{"compound": "A15 columbium", "measured": "Nb (Im-3m): volume 18.07 Å³/atom (diffraction)", "method": "GGA-PBEsol", "volume [Å³ per atom]": 17.9}
{"compound": "MoCo2Pt", "space_group": "I4/mmm", "system": "at 5 GPa", "method": "optB88-vdW", "density of states within about 0.4 eV of the Fermi level [states/eV per atom]": 1.197, "largest spin moment on one atom [μB]": 0.690}
{"compound": "HfCr₂AlC₂", "space_group": "P6₃/mmc", "method": "r²SCAN", "bulk modulus [GPa]": 154}
{"compound": "HfSi₅CGe₅", "space_group": "P3m1", "method": "HSE06", "theoretical band gap [eV]": 0.00}
{"compound": "Ca2BiI", "space_group": "Imma", "method": "GGA-PBEsol", "remark": "doubtful: the gap is so narrow that the bands may be inverted", "hole mass (harmonic mean over directions) [m_e]": 0.178}
{"compound": "KP₆", "space_group": "Pm3̄m", "method": "r²SCAN", "elastic constant C11 [GPa]": -10.44, "elastic constant C12 [GPa]": 6.71, "elastic constant C44 [GPa]": -4.03}
{"compound": "FeCoPd₆", "space_group": "P4/mmm", "system": "-1.5% equibiaxial strain in (001)", "method": "GGA-PBEsol", "strain normal to the (001) plane [%]": 1.966}
{"compound": "CoCu7", "space_group": "P2/m", "system": "on the lattice of AgCu7", "method": "GGA-PBEsol", "density of states within about 0.2 eV of the Fermi level [states/eV per atom]": 0.602, "spin polarisation near the Fermi level [%]": -49.09, "largest spin moment on one atom [μB]": 1.434}
{"compound": "ScSb (scandium monoantimonide)", "space_group": "P6₃/mmc", "measured": "ScSb (Fm-3m): volume 25.14 Å³/atom (diffraction)", "method": "HSE06", "volume [Å³ per atom]": 25.8}
{"compound": "VMo₂S₄", "space_group": "C2/m", "system": "uniaxially strained by +2.4% along [001], zero transverse strain", "method": "GGA-PBEsol", "density of states within about 0.2 eV of the Fermi level [states/eV per atom]": 0.529, "spin polarisation near the Fermi level [%]": -7.23, "largest spin moment on one atom [μB]": 1.342, "energy relative to the unstrained cell [meV/atom]": 5.974, "uniaxial stress, positive in tension [GPa]": 5.327}
{"compound": "C₁₀H₁₀Br₂N₂Pd", "space_group": "C2/m", "system": "biaxially strained by -3% in the (100) plane, cell otherwise fixed", "method": "PBEsol+DMFT", "theoretical band gap [eV]": 2.23}
{"compound": "H₂CdF₄", "space_group": "C2/m", "method": "SCAN0", "theoretical band gap [eV]": 7.67}
{"compound": "BaV3O8", "space_group": "C2/m", "method": "BEEF-vdW", "volume [Å³ per atom]": 15.8}
{"compound": "double perovskite LiLa₂TaO₆", "method": "HSE06", "formation energy [eV per atom]": -3.24}
{"compound": "TaMnSe₅", "space_group": "P2₁/m", "system": "magnetic moments reversed on every other (010) plane", "method": "rVV10", "density of states within about 0.4 eV of the Fermi level [states/eV per atom]": 0.370, "largest spin moment on one atom [μB]": 3.227, "energy relative to the ferromagnetic start [meV per Mn atom]": -26.06}
{"compound": "CsPbBr3", "space_group": "Amm2", "method": "LDA", "energy relative to the Pm-3m structure [meV/atom]": -20.53}
{"compound": "MoCoPd₂", "space_group": "P4/mmm", "method": "GGA-PBEsol", "formation energy [eV per atom]": 0.11}
{"compound": "UPtCu4", "space_group": "F-43m", "method": "GGA-PBEsol", "lowest optical phonon at the zone centre (negative if imaginary) [cm⁻¹]": 87.85}
{"compound": "Zr₂Sn₃Se₁₀", "space_group": "C2/m", "method": "rVV10", "remark": "doubtful: it includes the strain energy of another functional's geometry", "formation energy [eV per atom]": -0.67}
{"compound": "Fe₃CoPd₄", "space_group": "C2/m", "method": "mBEEF", "net magnetic moment [μB per atom]": 1.60}
{"compound": "Ca3Mn2N4", "space_group": "C2/m", "system": "no spin", "method": "r²SCAN", "density of states within about 0.4 eV of the Fermi level [states/eV per atom]": 0.492}
{"compound": "ScCrO₄", "space_group": "Cmcm", "method": "MS-B86bl", "density of states within about 0.4 eV of the Fermi level [states/eV per atom]": 0.375, "spin polarisation near the Fermi level [%]": 100, "largest spin moment on one atom [μB]": 0.996}
{"compound": "Sc₂Rh₄CdAl", "space_group": "P4/mmm", "method": "GGA-PBEsol", "bulk modulus [GPa]": 170}
{"compound": "double perovskite Ba₂ZnMoO₆", "method": "GGA-PBEsol", "formation energy [eV per atom]": -2.48}